1. orthorhombic CoTaSc<sub>2</sub> (Imm2), ε<sub>biax</sub> = -1% in the (010) plane: HSEsol computed VBM–CBM gap 0.00 eV
2. triclinic C<sub>16</sub>H<sub>4</sub>Cl<sub>4</sub>N<sub>4</sub> (P-1), ε<sub>biax</sub> = +0.5% in the (010) plane: HSE06+D3(BJ) computed VBM–CBM gap 2.27 eV
3. Ag5Se2Cl (C2/m), +2.4% biaxial strain in the (001) plane: GGA-PBEsol (remark: doubtful: it relaxed to a cell whose proportions differ from the given one's by over 8%) harmonic average of the effective mass of holes over crystal directions 0.595 mₑ, E(ε) − E(0) 6.168 meV/atom, average in-plane stress (σ<sub>xx</sub> + σ<sub>yy</sub>)/2 (tensile > 0) 2.066 GPa
4. tetragonal AuV (P4/mmm), -1.5% uniaxial strain parallel to [001]: GGA-PBEsol atomic volume 14.8 Å3/atom
5. hexagonal Al<sub>3</sub>Ni<sub>2</sub>U (P6/mmm): DFT-LDA (remark: not the ground state) average DOS within approximately ±0.2 eV of the Fermi level 1.188 states/eV per atom, spin polarization ratio near the Fermi energy 50.16 %, largest local magnetic moment (spin contribution) 1.222 Bohr magnetons
6. hexagonal Zn<sub>4</sub>In<sub>6</sub>Sr (P-6m2): r²SCAN (remark: doubtful) average DOS within approximately ±0.4 eV of the Fermi level 0.375 states/eV per atom
7. monoclinic Pb<sub>2</sub>SiGe<sub>2</sub> (Cm): r²SCAN mean Pb-site bond distance (CN = 4) 2.835 angstrom
8. VRuNiSi3 (R3m): DFT-LDA average DOS within approximately ±0.2 eV of the Fermi level 0.550 states/eV per atom
9. tetragonal Ga<sub>2</sub>Mg (I4/mmm): DFT-LDA (remark: doubtful) avg. Fermi velocity v<sub>F</sub> 11.15 10⁵ m/s
10. Ir2CuAl4 (R-3m): r²SCAN formation energy -0.79 eV/atom
11. AlSiO3 (P-31m), +1% biaxial strain in the (0001) plane: vdW-DF2 computed VBM–CBM gap 4.97 eV
12. orthorhombic BiAg<sub>6</sub>Au<sub>2</sub> (Immm), pressure: 3 GPa: HSE atomic volume 18.5 Å3/atom
13. C40 TiSi2 (P6222), +2% biaxial strain in the (10-10) plane: DFT-LDA atomic volume 14.0 Å3/atom; vs experimental value: unstrained TiSi2 (Fddd): volume = 14.14 Å³/atom (diffraction)
14. monoclinic V<sub>3</sub>Sr<sub>2</sub>O<sub>8</sub> (C2/m): SCAN+rVV10 largest local magnetic moment (spin contribution) 1.037 Bohr magnetons
15. tetragonal Al<sub>8</sub>Fe<sub>4</sub>Ti (I4/mmm), pressure: 5 GPa: r2SCAN+rVV10 (remark: doubtful) average DOS within approximately ±0.4 eV of the Fermi level 0.435 states/eV per atom, spin polarization ratio near the Fermi energy -25.06 %, largest local magnetic moment (spin contribution) 1.784 Bohr magnetons
16. hexagonal GaFe<sub>2</sub>La (P6<sub>3</sub>/mmc): r²SCAN formation energy -0.08 eV/atom
17. monoclinic HfSn<sub>2</sub>Cl<sub>8</sub> (C2/m): HSE computed VBM–CBM gap 3.80 eV
18. ordered CdS0.2Se0.2Te0.6 (R3m): DFT-LDA (remark: doubtful: it includes the strain energy of another functional's geometry) formation energy -0.36 eV/atom
19. orthorhombic PdCo (Pnma): GGA-PBEsol average DOS within approximately ±0.2 eV of the Fermi level 1.017 states/eV per atom, spin polarization ratio near the Fermi energy -71.10 %, largest local magnetic moment (spin contribution) 1.930 Bohr magnetons; vs experimental value: Co0.5Pd0.5 (alloy, Fm-3m): ordered moment = 1.97 μB (for Co, magnetic diffuse neutron scattering)
20. orthorhombic ZnCu<sub>2</sub>GeTe<sub>4</sub> (Aem2): HSE (remark: doubtful: it includes the strain energy of another functional's geometry) formation energy -0.24 eV/atom
21. Cu3Au-type Pt<sub>3</sub>Ti, -1% uniaxial strain parallel to [001]: DFT-LDA average DOS within approximately ±0.2 eV of the Fermi level 0.483 states/eV per atom, avg. Fermi velocity v<sub>F</sub> 2.364 10⁵ m/s
22. MnFe3N4 (P-43m): r²SCAN magnetic moment 0.32 μB per atom
23. rhombohedral RhRuSr<sub>2</sub>O<sub>6</sub> (R-3): HSE magnetic moment 0.30 μB per atom
24. TeAsBr (P3m1): SCAN+rVV10 relative total energy (C2/m phase taken as zero) -23.15 meV/atom